Calculated properties

Experiment gives CaO (Fm-3m) a volume of 13.92 Å³/atom (298 K, diffraction). Calculations on CaO with r²SCAN0 yield an average volume per atom of 13.7 Å^3/atom.

When CaMg(CO3)2 (R-3) is measured, the C33 is 113 GPa (dolomite, 298 K) and the C44 is 39.8 GPa (ultrasonic). Calculations on dolomite CaMg(CO3)2 [R-3] with revPBE+D3 yield an elastic constant C33 of 106 GPa, an elastic constant C44 of 40.1 GPa and an elastic constant C66 of 65.8 GPa.

As measured, BiOCl (P4/nmm) has a smallest direct gap of 3.5 eV (298 K, optical absorption). Calculations on tetragonal BiOCl with HSE06 yield a computed smallest direct gap of 4.27 eV.

Experimentally, Pd2HfAl (Fm-3m) has a = 6.373 Å (polycrystal, powder X-ray diffraction). Calculations on L21 Pd2HfAl with revPBE yield a unit cell dimension a of 6.466 Å.

With optB88-vdW, we obtain for RbTbSe2 [R-3m] a heat of formation of -1.85 eV atom⁻¹.

Calculations on rock salt SmTe (4f electrons in the valence) with PBE+U yield an average volume per atom of 36.8 Å^3/atom.

Experimentally, Os2Si3 (Pbcn) has a = 11.094, b = 8.927, c = 5.551 Å (diffraction, on the paper's own axes). With PBE0, we obtain for Os2Si3 [Pbcn] a unit cell dimension a of 11.127 Å, a lattice parameter b of 8.936 Å and a unit-cell edge length c of 5.568 Å.

As measured, B4C (R-3m) has a formation enthalpy of -71.1 kJ/mol (298.15 K). Calculations on B4C [Cm] with optB88-vdW yield a heat of formation of -0.13 eV atom⁻¹.

When OsP2 (Pnnm) is measured, the volume is 14.45 Å³/atom (120 K, diffraction). Calculations on marcasite-type OsP2 [Pnnm] with vdW-DF-cx yield an average volume per atom of 14.7 Å^3/atom.

In the lab, SrO (Fm-3m) shows a zone-centre LO phonon of 487 cm⁻¹ (approximate, from high-frequency cut-off, second-order Raman). With r²SCANh, we obtain for rock-salt SrO [Fm-3m] a NAC-corrected ω_max at Γ of 478 cm⁻¹ and a LO phonon frequency at Γ of 478 cm⁻¹.

With PBEsol, we obtain for higher manganese silicide Mn15Si26 a net magnetic moment μ of 0.00 Bohr magnetons per atom.

When OsSb2 (Pnnm) is measured, a = 5.912, c = 3.196 Å (on the paper's own axes). With rev-vdW-DF2, we obtain for OsSb2 [Pnnm] a unit cell dimension a of 5.993 Å, a lattice parameter b of 6.742 Å and a unit-cell edge length c of 3.240 Å.

Experiment gives BaZrO3 (Pm-3m) a static permittivity of 40 (cubic perovskite, ceramic, 10 K, dielectric spectroscopy). Calculations on cubic perovskite BaZrO3 with PBE+D3 yield a total (electronic + ionic) dielectric constant of 68.7.

Experiment gives Rb (Im-3m) a volume of 88.70 Å³/atom (90 K, diffraction). Calculations on Rb [Im-3m] with rev-vdW-DF2 yield an average volume per atom of 85.3 Å^3/atom.

With RPBE, we obtain for Ba3MgTa2O9 [P-3m1] an optical dielectric constant of 4.50.

In experiments on ZrN (Fm-3m), the bulk modulus is 248 GPa. With HSE06+D3, we obtain for rock salt ZrN [Fm-3m] a K0 of 294 GPa.

In experiments on Fe2P (P-62m), the bulk modulus is 165 GPa (powder). With PBE+U, we obtain for hexagonal Fe2P a K0 of 80 GPa.

Calculations on CuMnO2 [C2/m] with r²SCAN0 yield a computed Eg of 2.99 eV.

As measured, Fe2MnSi (Fm-3m) has a = 5.671 Å (L2_1). Calculations on Fe2MnSi [Fm-3m] with r²SCAN+D3 yield a unit cell dimension a of 5.545 Å.

Experimentally, ErPdBi (F-43m) has a Young's modulus of 110 GPa (half-Heusler, polycrystal, PEM). With B3LYP, we obtain for ErPdBi [F-43m] a shear modulus (isotropic average) of 36.9 GPa, a tensile modulus (isotropic) of 95.8 GPa, a ν (polycrystalline) of 0.298, an elastic constant C11 of 121 GPa, an elastic constant C12 of 58.5 GPa and an elastic constant C13 of 58.5 GPa.

With HSE06+D3, we obtain for YCd4O(BO3)3 [Cm] a heat of formation of -2.14 eV atom⁻¹.

Calculations on FeB-type TiB with HSE06 yield a net magnetic moment μ of 0.00 Bohr magnetons per atom.

Measurements on BP (F-43m) find a volume of 11.77 Å³/atom (diffraction). With PBE0, we obtain for zinc-blende BP [F-43m] an average volume per atom of 11.6 Å^3/atom.

Calculations on double perovskite Ba2MgWO6 (on the r2SCAN structure) with PBE0 yield a computed Eg of 5.10 eV.

Experimentally, PbSe (Fm-3m) has a zone-centre TO phonon of 5.4 meV (far-infrared reflection). With SCAN, we obtain for rock-salt PbSe [Fm-3m] (remark: too near zero to be told from an imaginary frequency; without LO-TO splitting) a maximum zone-center phonon frequency (no LO-TO splitting) of 15 cm⁻¹.

Calculations on PbFCl-type SrClF with r²SCAN0 yield a computed smallest direct gap of 8.45 eV.

When LaAuSb2 (P4/nmm) is measured, the volume is 25.66 Å³/atom (diffraction). Calculations on LaAuSb2 [P4/nmm] with r²SCANh yield an average volume per atom of 26.4 Å^3/atom.

Calculations on YbAgGe [P-62m] with r2SCAN yield a cohesive energy (Ec) of 3.49 eV atom⁻¹.

Experimentally, SiSe2 (Ibam) has a volume of 28.28 Å³/atom (diffraction). With r²SCAN+D3, we obtain for orthorhombic SiSe2 an average volume per atom of 28.0 Å^3/atom.

Measurements on Co2MnSn (Fm-3m) find a formation enthalpy of -62.41 kJ/mol (powder, 298 K, high-temperature direct synthesis calorimetry). With PET-OMat (a learned potential that was trained on PBE), at its own relaxed structure and not DFT's, we obtain for Co2MnSn [Fm-3m] a heat of formation of -0.11 eV atom⁻¹.

When TiN (Fm-3m) is measured, the longitudinal speed of sound is 9.4 km/s (Brillouin scattering), the transverse speed of sound is 5.72 km/s (Brillouin scattering) and the Debye temperature is 636 K (rock-salt (B1)). With vdW-DF3-opt2, we obtain for TiN a vL of 10.1 km s⁻¹, a transverse elastic wave velocity of 6.02 km s⁻¹ and a Debye temperature (ΘD) of 935 K.

Calculations on EuB6 [Pm-3m] with HSE06 yield a spin moment per Eu atom of 6.87 Bohr magnetons.